First-principles data

| Compound | Symmetry | Case | measured | Method | Remark | Result |
|---|---|---|---|---|---|---|
| zinc-blende AlP | F-43m | (110) facet, 11.6 Å film | - | PBEsol+D3(BJ) | doubtful: it includes the strain energy of another functional's geometry | surface formation energy 1.28 J/m² |
| rhombohedral ZrNbC2 | R-3m | - | - | PBEsol | - | lattice constant a 3.213 angstrom; cell length c 15.81 angstrom |
| orthorhombic RuVO4 | Cmmm | (100) facet, 13.0 Å film | - | SevenNet-l3i5 (machine-learned potential) | - | surface formation energy 1.01 J/m² |
| wurtzite CdSe | P63mc | (10-10) facet, 14.9 Å film | CdSe (wurtzite, P63mc): electron affinity = 4.95 eV (300 K) | PBE+D4 | - | CBM depth below vacuum 4.58 eV |
| rhombohedral Y2O3 | R-3c | (0001) facet, 10.0 Å film | bulk Y2O3 (bixbyite, Ia-3): band gap = 5.5 eV | PBE | - | calculated energy gap 2.28 eV |
| orthorhombic W2S3Se | Pmn21 | free-standing 2D crystal, 2 layers | - | r2SCAN+rVV10 | doubtful | CBM depth below vacuum 4.40 eV |
| Ir2GaPb | P-6m2 | - | - | optB88-vdW | doubtful | average DOS within approximately ±0.2 eV of the Fermi level 0.434 states/eV per atom |
| layered hexagonal AlN | P63/mmc | (10-10) surface, 14.3 Å film | AlN (P63mc): electron affinity = 1.9 eV | PBEsol | - | CBM depth below vacuum 2.78 eV |
| rhombohedral Mg3Zn2O5 | R-3m | Ga_{Mg} center (site 1 of 2), 1 in 12 | - | PBE | - | lattice constant a 3.043 angstrom; cell length c 37.37 angstrom; average of the 6 shortest interatomic distances from the doping site 2.092 angstrom; relative change in mean atomic volume 1.577 % |
| hexagonal ZrN | P63/mmc | (10-10) facet, 8.2 Å film | ZrN (Fm-3m): work function = 3.9 eV | PBEsol | - | work function φ 3.43 eV |
| trigonal Mo2SeTe3 | P3m1 | neutral V_{Mo} center (next to 6 Te), 24-atom cell | - | rev-vdW-DF2 | - | average outward breathing displacement of the defect's nearest neighbours -0.086 angstrom; maximum host-atom displacement 0.096 angstrom |
| WZ GaAs | - | (10-10) facet, 10.4 Å film | GaAs (cubic, F-43m): electron affinity = 4.07 eV | PBEsol | - | CBM depth below vacuum 3.96 eV |
| monoclinic LaYNb2O8 | C2 | Ti_{Nb} center (site 2 of 2), 1 in 4 | - | WC | - | substitution energy E_sub 1.50 eV |
| FeMoSi2 | P21 | - | - | PBE | - | average DOS within approximately ±0.2 eV of the Fermi level 0.763 states/eV per atom; near-EF spin polarization 3.75 %; largest on-site spin moment 0.477 Bohr magnetons |
| MgLuYAl | F-43m | (110) surface, 7.6 Å film | - | PBEsol | - | average DOS within approximately ±0.2 eV of the Fermi level 0.732 states/eV per atom |
| CdZnTe2 | P1 | - | - | B3LYP | - | calculated widest band gap in the vicinity of the Fermi level 1.994 eV; calculated energy gap between occupied and unoccupied states 1.994 eV |